[r2SCAN+rVV10] α-SnSe in Pnma: a-axis length = 11.60 angstrom, lattice parameter b = 4.131 angstrom, lattice parameter c = 4.573 angstrom, ρ = 5.994 g cm⁻³, ⟨dNN⟩ = 2.756 angstrom, minimum first-shell coordination distance d_min of Sn = 2.756 angstrom; vs experimental value: a = 11.53 Å (low-temperature orthorhombic, Pnma setting, powder XRD, on the paper's own axes), density = 6.18 g/cm³ (orthorhombic distorted rock salt, 300 K)
[DFT-PBEsol] Ga3B5N6Sb2 in Pm, at 7.5 GPa: V/N = 11.3 A^3/atom
[MACE-MPA-0 (machine-learned potential)] Rb₂K₂MgBi₂ in R-3m, rhombohedral: arithmetic mean of the Voigt and Reuss shear moduli = 3.88 GPa, VRH Young's modulus = 10.42 GPa, C11 = 17.32 GPa, C12 = 8.53 GPa, C13 = 6.98 GPa, C33 = 19.96 GPa
[MACE-MPA-0 (machine-learned potential)] Cd₂SnGeP₄ in Ama2, orthorhombic (remark: without LO-TO splitting): ω_max(Γ) = 335 cm-1
[HSE06+BSE] cubic perovskite barium zirconium oxide: real part of the complex refractive index at 589 nm with excitonic effects = 2.252
[WC] Nb₅Ru in P4/mmm, tetragonal, (001) plane strained biaxially by +2%: average DOS within approximately ±0.2 eV of the Fermi level = 0.795 states/eV per atom
[MACE-MPA-0 (machine-learned potential)] ordered Hf₀.₂₅Zr₀.₇₅O₂ in P1, triclinic (remark: without LO-TO splitting): ω_max(Γ) = 674 cm-1
[HSE06+D3] β-TeO2 in Pbca, -1.5% biaxial strain in the (001) plane: a-axis length = 5.385 angstrom, lattice parameter b = 5.506 angstrom, lattice parameter c = 12.50 angstrom, ρ = 5.721 g cm⁻³, ⟨dNN⟩ = 1.894 angstrom, minimum first-shell coordination distance d_min of Te = 1.890 angstrom; vs experimental value: TeO2 (Pbca): a = 5.464, b = 5.607, c = 12.035 Å (diffraction, on the paper's own axes); unstrained TeO2 (tellurite, Pbca): density = 5.9 g/cm³
[DFT-PBEsol] Pt₃Ag₅ in Cmmm, orthorhombic (remark: doubtful): average DOS within approximately ±0.2 eV of the Fermi level = 0.414 states/eV per atom
[DFT (LDA)] BaZrAs2 in P63/mmc, +1% biaxial strain in the (10-10) plane: average DOS within approximately ±0.2 eV of the Fermi level = 0.214 states/eV per atom
[CHGNet 0.3.0 (machine-learned potential)] CdSc2O4 in Fd-3m, at 4 GPa: bulk elastic modulus = 150 GPa
[DFT-PBEsol] Sb₄SiSe₈ in F-43m, cubic: reciprocal of the direction-averaged inverse hole effective mass = 0.520 m₀
[hybrid DFT (HSE06)] TiZnAl in P6₃/mmc, hexagonal, under uniaxial strain of +2% in the [1-100] direction, other dimensions fixed: strain energy Es = 4.357 meV atom⁻¹, uniaxial stress (tension positive) = 4.413 GPa
[DFT (r2SCAN)] TaW₂Ti₄Mo₂ in C2/m, monoclinic: a-axis length = 13.04 angstrom, lattice parameter b = 4.530 angstrom, lattice parameter c = 5.345 angstrom, ρ = 10.56 g cm⁻³, ⟨dNN⟩ = 2.682 angstrom, β angle of the conventional unit cell = 111.8 deg
[MACE-MPA-0 (machine-learned potential)] Cs₂PtAs₂ in Cmcm, orthorhombic: V/N = 36.2 A^3/atom
[r2SCAN+rVV10] NbNi₂Al₈ in Immm, orthorhombic: V/N = 14.7 A^3/atom